Q: What does PBE give for Fe1 Ni1 O2 (space group P4/mmm)?
A: The net magnetic moment is 1.50 μB per atom.

Q: What does r2SCAN give for C2 Ge2 Si3 Zr1 (space group Pm)?
A: The density is 4.365 g/cm³, the mean distance to the nearest neighbour is 2.037 Å, the lattice constant a is 5.225 Å, the lattice constant b is 3.579 Å, the lattice constant c is 7.027 Å and the β of the conventional cell is 93.43 °.

Q: What does EAM (force field) give for Co7 Pd6 Pt1 (space group P4/mmm) (remark: without LO-TO splitting)?
A: The highest zone-center phonon frequency is 258 cm⁻¹.

Task: estimate the LDA result for Co1 F6 K2 Pt1 (space group P4/mmm) (remark: doubtful: a missing or small moment may come from starting with too little spin, or none).
Answer: density of states within about 0.2 eV of the Fermi level 0.727 states/eV per atom and spin polarisation near the Fermi level -74.05 %

Task: estimate the revPBE result for CaMnSi (space group P4/nmm) (-0.75% uniaxial strain along [001]).
Answer: net magnetic moment 0.72 μB per atom

In experiments on unstrained CeO2 (Fm-3m), the volume is 13.20 Å³/atom (diffraction).
Q: What does PBEsol give for fluorite CeO$_{2}$ ((001) biaxial strain, ε = +1%)?
A: The volume is 13.3 Å³ per atom.

Task: estimate the Stillinger-Weber (force field) result for Cd2 Hg1 Te3 (space group C222) (biaxially strained by +3% in the (001) plane, cell otherwise fixed).
Answer: energy relative to the unstrained cell 17.08 meV/atom and mean in-plane stress, positive in tension 2.551 GPa

Q: What does PBE give for Al4 C4 Ti1 (space group P-3m1) (+1% uniaxial deformation along [1-100])?
A: The lattice constant a is 3.316 Å, the lattice constant c is 21.57 Å, the density is 3.319 g/cm³, the mean distance to the nearest neighbour is 2.018 Å, the shortest distance from Al to its first shell of neighbours is 1.930 Å and the longest distance from Al to its first shell of neighbours is 2.186 Å.

Task: estimate the PBEsol result for Mg4Cl5F3 (space group P-43m).
Answer: mean electron effective mass 0.36 electron masses

Task: estimate the vdW-DF-C09 result for Ge4 S5 Zn1 (space group I4/mmm) (remark: doubtful: the gap is so narrow that the bands may be crossed or inverted).
Answer: computed smallest direct gap 0.333 eV

As measured, BaTiO3 (Pm-3m) at ambient pressure has a volume of 13.61 Å³/atom (diffraction).
Task: estimate the SevenNet-0 (machine-learned potential) result for cubic BaTiO$_{3}$ (space group Pm-3m) (pressure 4 GPa, Pm-3m symmetry before optimization).
Answer: volume 12.8 Å³ per atom

Experimentally, PbCl2 (orthorhombic, Pnma) has a shear modulus of 10.24 GPa (single crystal, 298 K, isotropic Hill average from single-crystal elastic constants, Brillouin scattering).
Q: What does r2SCAN give for PbCl2 (space group Fm-3m)?
A: The shear modulus (Hill average) is 12.77 GPa, the Young's modulus (Hill average) is 34.84 GPa, the elastic constant C11 is 75.40 GPa, the elastic constant C12 is 26.27 GPa and the elastic constant C44 is 7.98 GPa.